Ba$_5$Co$_5$O$_{13}$Cl (C2/m, #12)
functional: r2SCAN+U
cell volume per atom: 14.2 Å³/atom
experiment: Ba5Co5O13Cl (P63/mmc): volume 14.33 Å³/atom (diffraction)